crystal & space group & case & method & work function [eV] & experiment \\
\hline
stannic sulfide (SnS$_2$) & - & bromine at the sulfur position (Br$_{\mathrm{S}}$) in a sheet, 1 in 24 & GGA-PBE & 5.27 & - \\
rhombohedral scandium indium nitride ScInN$_2$ & R$\bar{3}$m & (10$\bar{1}$0) facet, 4.7 Å film & DFT-LDA & 3.70 & - \\
orthorhombic NiGe & Pnma & (100) surface, 10.6 Å film & GGA-PBEsol & 4.72 & - \\
FeB & - & (001) film, about 7 Å thick, with P for the outermost B & GGA-PBE & 4.89 & - \\
FeCoNi & C2/m & (100) surface, 11.9 Å film & DFT-LDA & 5.40 & - \\
B2 HfRu & - & (110) facet, 6.8 Å film & GGA-PBE & 4.39 & - \\
tetragonal intermetallic ScHfCu$_2$ & P4/mmm & (110) facet, 11.3 Å film & GGA-PBE & 3.71 & - \\
monoclinic molybdenum rhenium sulfide MoReS$_4$ & Cm & atomically thin sheet, 2 layers & optB88-vdW & 4.71 & - \\
Pd & Fm-3m & (110) surface, 7.0 Å film & GGA-PBE & 4.77 & work function = 5.2 eV (single crystal, (110) face, photoemission) \\
corundum-type dititanium trioxide & R$\bar{3}$c & (0001) facet, 4.7 Å film & DFT-LDA & 3.76 & Ti2O3 (R-3c): work function = 3.9 eV (single crystal, (10-12) face, UHV cleaved) \\
cubic tantalum(IV) carbide & - & (110) facet, 9.5 Å film & optB88-vdW & 4.35 & TaC (Fm-3m): work function = 3.8 eV \\
hexagonal graphite (carbon) & - & atomically thin sheet, 3 layers & DFT-LDA & 4.51 & C (graphene monolayer, P63/mmc): work function = 4.63 eV (monolayer, ultraviolet photoelectron spectroscopy) \\
B1 cadmium monoxide & - & (001) facet, 16.7 Å film & GGA-PBE & 4.99 & - \\
L21 Ni$_2$MnIn & - & (110) facet, 4.3 Å film & DFT-LDA & 4.56 & - \\
ε-titanium(II) oxide & - & (10$\bar{1}$0) facet, 11.4 Å film & DFT-LDA & 3.89 & TiO (phase not stated): work function = 4.7 eV (photoemission spectroscopy) \\
orthorhombic molybdenum diphosphide (MoP$_2$) & Cmc2$_1$ & (010) facet, 16.7 Å film & GGA-PBEsol & 4.85 & - \\